Calculated properties

Q: What does HISS give for ordered K1.5Rb0.5InSb (Pm) (in the K3RbAg2Sb2 lattice)?
A: The theoretical energy gap is 0.00 eV.

Q: What does DSH give for Mg5AsP7 (Cm)?
A: The theoretical energy gap is 0.96 eV.

Q: What does SCAN give for MgSnZn2O4 (Pmm2)?
A: The theoretical energy gap is 0.00 eV.

Q: What does AM05 give for MnCo2Sn (P4/mmm)?
A: The theoretical energy gap is 0.00 eV.

Q: What does r2SCAN+SOC give for AgIn5 (P4/mmm)?
A: The theoretical energy gap is 0.00 eV.

Task: estimate the DFT (PBEsol) result for Ti2RhPtAl2 (P-6m2).
Answer: theoretical energy gap 0.00 eV

Q: What does DFT (LDA) give for delafossite CuGaO2 (R-3m)?
A: The theoretical energy gap is 0.98 eV.
When it is measured, the band gap is 2.55 eV (powder, optical absorption).

Q: What does DD-r2SCANH give for Ba2YAu5S6 (C2/m)?
A: The theoretical energy gap is 1.51 eV.

Task: estimate the SCAN+rVV10 result for In5Ga2P5As2 (R3m).
Answer: theoretical energy gap 0.36 eV

Q: What does DFT (r2SCAN) give for SnGe3Si8 (P3m1)?
A: The theoretical energy gap is 0.17 eV.

Task: estimate the DSH result for normal spinel MgAl2O4 (biaxial ε∥ = -3%, (110) plane).
Answer: theoretical energy gap 9.24 eV

Task: estimate the HISS result for Mg2C3 (C2/m) (biaxial ε∥ = +1.5%, (100) plane).
Answer: theoretical energy gap 2.29 eV